DFT results

- Li₇Ag₂N₃ in R3̄m, No. 166, +3.6% shear strain between [1-100] and [0001]: PBE mean distance to the nearest neighbour 2.058 Å, shortest distance from Ag to its first shell of neighbours 2.098 Å, longest distance from Ag to its first shell of neighbours 2.102 Å
- NiFe in P4mm, -0.5% biaxial strain in the (001) plane: PBEsol net moment 1.61 μB per atom [measured: unstrained NiFe (alloy, Fm-3m): saturation moment per atom = 1.64 μB (magnetic induction)]
- Ti₂VCN₂ in C2/m, No. 12, Immm order: PBE density of states within about 0.4 eV of the Fermi level 0.474 states/eV per atom
- WMoS₂Se₂ in P3m1, No. 156, -1% uniaxial strain along [11-20]: GFN1-xTB (tight binding) volume 18.1 Å³ per atom
- LuFe2Pb2 in I4/mmm: PBEsol energy of formation 0.19 eV per atom
- lithium hexachloroniobate (LiNbCl₆) in R3̄, No. 148, -2.4% uniaxial strain along [0001]: PBEsol mean electron mass 1.43 electron masses
- LaCu₂PS₂ in I4/mmm, No. 139: PBEsol volume 21.9 Å³ per atom
- TiGeSi4N8 in Pm: PBEsol hole mass (harmonic mean over directions) 1.061 m_e